According to DFT-r2SCAN, trigonal yttrium zirconium nitride (YZr2N3) [P-3m1] has a lattice constant a of 3.301 Å, a lattice constant c of 8.121 Å, a density of 6.791 g/cm³, a mean distance to the nearest neighbour of 2.319 Å and a shortest distance between two atoms of 2.299 Å.
At the r2SCAN+D3(BJ) level, Cl substituting for S in Hf2TiSSe5 [P3m1] (1 in 4) shows a lattice constant a of 3.661 Å, a lattice constant c of 18.32 Å, a mean distance from the doped site to its 3 nearest neighbours of 2.659 Å and a change in volume per atom of -0.188 %.
At the DFT-HSE06 level, monoclinic AgGa2S3I [Cm] shows a lattice constant a of 12.91 Å, a lattice constant b of 3.757 Å and a lattice constant c of 7.334 Å.
According to DFT-PBEsol, monoclinic Co2Ag3Al3 intermetallic [Cm] has a lattice constant a of 18.20 Å, a lattice constant b of 2.869 Å, a lattice constant c of 4.402 Å, a density of 7.757 g/cm³, a mean distance to the nearest neighbour of 2.544 Å and a β of the conventional cell of 103.3 °.
At the DFT-r2SCAN level, N_{O} (next to 1 Cr, 2 Ni and 1 Zn) in orthorhombic zinc chromium nickel oxide (ZnCrNiO4) [Imma] (1 in 16) shows a lattice constant a of 5.778 Å, a lattice constant b of 5.830 Å, a lattice constant c of 8.331 Å, a mean distance from the doped site to its 4 nearest neighbours of 1.909 Å and a change in volume per atom of -0.348 %.
At the DFT-r2SCAN level, Ga_{Si} (next to 6 Cr and 4 Si) in tetragonal chromium silicide (Cr3Si4) [I4/mmm] (1 in 20) shows a lattice constant a of 3.029 Å, a lattice constant c of 17.79 Å, a mean distance from the doped site to its 10 nearest neighbours of 2.534 Å and a change in volume per atom of 0.603 %.
According to DFT-r2SCAN, Ru5Rh2Al7 [P2/m] has a lattice constant a of 6.671 Å, a lattice constant b of 2.974 Å and a lattice constant c of 9.427 Å.
According to DFT-r2SCAN, monoclinic lead tin selenide (Pb3SnSe4) [C2/m] has a lattice constant a of 14.40 Å, a lattice constant b of 4.341 Å, a lattice constant c of 7.522 Å, a density of 7.577 g/cm³, a mean distance to the nearest neighbour of 3.046 Å and a β of the conventional cell of 100.0 °.
At the DFT-r2SCAN level, rhombohedral Sc4Ru3Ga intermetallic [R-3m] shows a lattice constant a of 4.560 Å, a lattice constant c of 22.35 Å, a density of 6.840 g/cm³, a mean distance to the nearest neighbour of 2.744 Å and a shortest distance between two atoms of 2.697 Å.
When InTe (I4/mcm) is measured, a = 8.437, c = 7.139 Å (TlSe type, tetragonal). At the DFT-r2SCAN level, tetragonal InTe [I4/mcm] shows a lattice constant a of 8.590 Å and a lattice constant c of 7.204 Å.
At the DFT-r2SCAN level, Sc substituting for Zr in ZrCu2Sn [P63/mmc] (1 in 8) shows a lattice constant a of 4.295 Å, a lattice constant c of 8.423 Å, a mean distance from the doped site to its 14 nearest neighbours of 3.005 Å and a change in volume per atom of -0.089 %.
Measurements on CaCuSb (P63/mmc) find a = 4.451, c = 8.146 Å (diffraction). According to DFT-r2SCAN, hexagonal calcium copper antimonide (CaCuSb) [P63/mmc] has a lattice constant a of 4.432 Å and a lattice constant c of 8.238 Å.
At the DFT-r2SCAN level, hexagonal Mo4GaGeC2 [P-6m2] shows a lattice constant a of 3.108 Å, a lattice constant c of 12.70 Å, a density of 8.596 g/cm³, a mean distance to the nearest neighbour of 2.269 Å and a shortest distance between two atoms of 2.112 Å.
At the DFT-PBEsol level, orthorhombic In8Ga8Te15I [Imm2] shows a lattice constant a of 11.81 Å, a lattice constant b of 13.33 Å and a lattice constant c of 11.80 Å.
As measured, BaAuP (P63/mmc) has a = 4.407, c = 8.998 Å (diffraction). According to DFT-r2SCAN, hexagonal barium gold phosphide (BaAuP) [P63/mmc] has a lattice constant a of 4.427 Å and a lattice constant c of 9.115 Å.
As measured, MgGeN2 (Pna21) has a density of 4.41 g/cm³ (X-ray density, X-ray powder diffraction). According to DFT-HSE06, tetragonal MgGeN2 [I-42d] has a lattice constant a of 4.676 Å, a lattice constant c of 8.547 Å, a density of 4.441 g/cm³, a mean distance to the nearest neighbour of 1.919 Å and a shortest distance between two atoms of 1.864 Å.
At the r2SCAN+D3(BJ) level, I_{Te} (site 6 of 7) in trigonal Zr3TiSeTe7 [P3m1] (1 in 21) shows a lattice constant a of 3.905 Å, a lattice constant c of 26.61 Å, a mean distance from the doped site to its 3 nearest neighbours of 2.996 Å and a change in volume per atom of 0.748 %.
According to DFT-r2SCAN, Co_{Pt} in tetragonal palladium platinum germanide (PdPtGe) [I-4m2] (12.5% Co) has a lattice constant a of 4.124 Å, a lattice constant c of 5.724 Å, a mean distance from the doped site to its 10 nearest neighbours of 2.703 Å and a change in volume per atom of -1.631 %.
According to DFT-r2SCAN, Te_{Se} (3-fold site) in rhombohedral molybdenum selenide (Mo3Se4) [R-3] (1 in 16) has a lattice constant a of 9.828 Å, a lattice constant c of 11.28 Å, a mean distance from the doped site to its 3 nearest neighbours of 2.739 Å and a change in volume per atom of 0.576 %.
According to DFT-PBEsol, Na_{In} (6-fold site) in tetragonal indium sulfide (In3S4) [I41/amd] (1 in 12) has a lattice constant a of 7.766 Å, a lattice constant c of 10.85 Å, a mean distance from the doped site to its 6 nearest neighbours of 2.738 Å and a change in volume per atom of -1.452 %.
At the DFT-HSE06 level, SrCd12C13N26 [R-3] shows a lattice constant a of 12.97 Å and a lattice constant c of 14.54 Å.
Experimentally, Pt3Si (C2/m) has a = 7.724, b = 7.767, c = 5.39 Å (on the paper's own axes) and a density of 17.56 g/cm³ (α, low-temperature, GePt3 type). At the DFT-r2SCAN level, Pt3Si [C2/m] shows a lattice constant a of 7.691 Å, a lattice constant b of 7.868 Å, a lattice constant c of 5.393 Å, a density of 17.06 g/cm³, a mean distance to the nearest neighbour of 2.386 Å and a mean distance from Si to its 6 nearest neighbours of 2.428 Å.
According to DFT-PBEsol, Hf_{La} (19-fold site) in monoclinic La2Ti2SiO9 [C2/m] (1 in 4) has a lattice constant a of 16.90 Å, a lattice constant b of 5.690 Å, a lattice constant c of 7.703 Å, a mean distance from the doped site to its nearest neighbour of 2.003 Å and a change in volume per atom of -1.927 %.
At the DFT-r2SCAN level, Ga_{Al} in orthorhombic yttrium manganese aluminum sulfide (YMnAlS4) [Imma] (1 in 4) (remark: not the ground state) shows a lattice constant a of 7.491 Å, a lattice constant b of 7.564 Å, a lattice constant c of 10.58 Å, a mean distance from the doped site to its 4 nearest neighbours of 2.317 Å and a change in volume per atom of 0.191 %.
According to DFT-r2SCAN, P_{As} in triclinic palladium arsenide (Pd3As) [P1] (1 in 8) has a lattice constant a of 4.820 Å, a lattice constant b of 7.487 Å, a lattice constant c of 7.491 Å, a mean distance from the doped site to its 9 nearest neighbours of 2.491 Å and a change in volume per atom of -0.722 %.
At the DFT-r2SCAN level, triclinic Si3Ge2Sn [P1] shows a lattice constant a of 4.023 Å, a lattice constant b of 8.071 Å and a lattice constant c of 9.000 Å.
At the DFT-HSE06 level, Si_{O} (next to 1 In and 2 Ta) in wolframite InTaO4 (1 in 16) shows a lattice constant a of 4.732 Å, a lattice constant b of 6.046 Å, a lattice constant c of 5.377 Å, a mean distance from the doped site to its 3 nearest neighbours of 2.222 Å and a change in volume per atom of 6.104 %.
At the DFT-r2SCAN level, P_{C} (site 1 of 7) in trigonal niobium tungsten molybdenum carbide (Nb2W2Mo3C7) [P3m1] (14.3% P) shows a lattice constant a of 2.983 Å, a lattice constant c of 20.43 Å, a mean distance from the doped site to its 6 nearest neighbours of 2.425 Å and a change in volume per atom of 5.173 %.
At the DFT-r2SCAN level, As substituting for Si in Ba2Ga3Si [Fmmm] (1 in 4) shows a lattice constant a of 8.683 Å, a lattice constant b of 10.27 Å, a lattice constant c of 15.00 Å, a mean distance from the doped site to its 3 nearest neighbours of 2.611 Å and a change in volume per atom of 0.054 %.
According to DFT-HSE06, Pt substituting for Mg in MgCN2 [R-3m] (1 in 16) has a lattice constant a of 3.281 Å, a lattice constant c of 14.09 Å, a mean distance from the doped site to its 6 nearest neighbours of 2.328 Å and a change in volume per atom of 0.894 %.
According to DFT-r2SCAN, In_{Ge} in cubic Sr2ZrGeO6 [Fm-3m] (1 in 4) has a lattice constant a of 8.025 Å and a change in volume per atom of 3.839 %.
According to DFT-PBEsol, a 2D sheet of Bi2O2ClBr (under -2% of biaxial strain in its plane) has a lattice constant a of 3.794 Å and a height between the outermost atoms of 5.600 Å.